Simulation summary

Q: What does PET-OMat-S (machine-learned potential) give for NiPt2TiSi4 (space group Pm, #6)?
A: The volume is 14.7 Å^3/atom.

Q: What does DFT (PBEsol) give for Zr2VN3 (space group C2/m) (-1% biaxial strain in the (001) plane)?
A: The volume is 10.8 Å^3/atom.

Task: estimate the PBE0@PBE result for AlGa2In3N6 (space group P3m1, #156) (under +4.5% shear between [11-20] and [1-100]).
Answer: calculated bandgap energy 2.02 eV

Task: estimate the WC result for V3NbO8 (space group Cmmm, #65).
Answer: density of states within about 0.4 eV of the Fermi energy 0.441 states/eV per atom, electron spin polarization in an energy window around E_F 81.86 % and largest on-site spin moment 1.150 μB

Q: What does MACE-MPA-0 (machine-learned potential) give for In2CdSiO6 (space group P-6m2, #187)?
A: The volume is 13.4 Å^3/atom.

Q: What does DFT (PBEsol) give for Al4Ag2NbMo (space group Pmm2, #25)?
A: The cell length a is 3.847 Å, the b is 3.923 Å, the c is 8.434 Å, the volumetric mass density is 6.685 g/cm³, the mean NN distance is 2.742 Å and the distance from silver to the closest atom in its first coordination shell is 2.734 Å.

Q: What does PBE+U give for CrLaKO4 (space group Cmme, #67)?
A: The formation energy is -2.70 eV atom⁻¹.

Task: estimate the DFT (LDA) result for AuBiCl4 (space group Cmmm).
Answer: calculated lowest direct band-gap energy E_dir 0.908 eV

Task: estimate the r2SCAN+rVV10 result for AlSbSeTe2 (space group R3m, #160) (remark: doubtful: it includes the strain energy of another functional's geometry).
Answer: formation energy -0.37 eV atom⁻¹

Task: estimate the PET-OMat-S (machine-learned potential) result for Si-I.
Answer: volume 20.4 Å^3/atom
In experiments on Si (Fd-3m), the volume is 20.02 Å³/atom (diffraction).

Task: estimate the PBE+U result for VCo3AsO8 (space group C2/m, #12).
Answer: volume 11.3 Å^3/atom

Q: What does DFT (PBEsol) give for HfCrCuSe4 (space group P2/m, #10)?
A: The cell length a is 6.230 Å, the b is 3.674 Å, the c is 11.91 Å, the volumetric mass density is 7.428 g/cm³, the mean NN distance is 2.533 Å and the β (conventional cell) is 90.24 degrees.